Simulation summary

DD-RSH-CAM gives Zn2SrF6 in C2/m, no. 12 a calculated energy gap of 11.6 eV.
HSE12s gives IrCo3Nb4 in I4/mmm, no. 139 a V/N of 14 Å^3/atom.
r2SCAN meta-GGA gives CsKSb2O4 in C2 a lowest Γ-point phonon frequency excluding acoustic modes (imaginary reported as negative) of 56.05 1/cm, a one-third of the trace of the high-frequency dielectric tensor of 3.299 and a zero-frequency electronic refractive index (directional average) of 1.816.
r2SCAN0 predicts that MgCd2S2Se in I-4m2 (+0.8% biaxial strain in the (001) plane) has a calculated energy gap of 3.4 eV.
rev-vdW-DF2 predicts that 3R-molybdenum disulphide in R3m, no. 160 (-2.4% (0001) biaxial strain, out-of-plane dimension fixed) has an energy relative to the unstrained structure of 18.95 meV per atom and an average in-plane stress (σ_xx + σ_yy)/2 (tensile > 0) of -7.399 GPa.
SevenNet-l3i5 (machine-learned potential) gives Ba2CrO4 in I4/mmm a V/N of 16 Å^3/atom. In experiments on Ba2CrO4 (Pna21), the volume is 16.76 Å³/atom (diffraction).
HISS gives Rh2AuAl in P4/mmm a calculated energy gap of 0.0 eV.
HSE06 hybrid DFT gives BiSr4Te2Br in I4/mmm, no. 139 a calculated energy gap of 1.6 eV.
TASK gives GaAl2As3 in I-4m2 (-1.2% biaxial strain in the (110) plane) a calculated energy gap of 2.3 eV.
HISS gives CoIrMoW in Pmmm, no. 47 (-1.2% (001) biaxial strain) a V/N of 13 Å^3/atom.
Stillinger-Weber (force field) gives ordered Cd0.5Zn0.5S in P6_3mc, no. 186 a V/N of 22 Å^3/atom.
DFT (PBEsol) predicts that Ga3Co4Mn in R-3m, no. 166 (-3.6% (0001) biaxial strain) has a lowest Γ-point phonon frequency excluding acoustic modes (imaginary reported as negative) of 150.9 1/cm.
DFT (PBEsol) gives AlGaInBAs4 in I-4, no. 82 (remark: doubtful) an ε(0) of 15.
DFT (PBEsol) gives PtGaSi in P4/nmm a V/N of 17 Å^3/atom.
r2SCAN meta-GGA predicts that ordered Sr0.5Ca0.5Br2 in P2/m, no. 10 has a calculated energy gap of 5.0 eV.
r2SCAN+SOC predicts that ordered Ge0.5Si3.5C in R3m, no. 160 (at 4 GPa) has a near-Fermi-level density of states (DOS, window half-width ≈ 0.2 eV) of 0.079 states/eV per atom.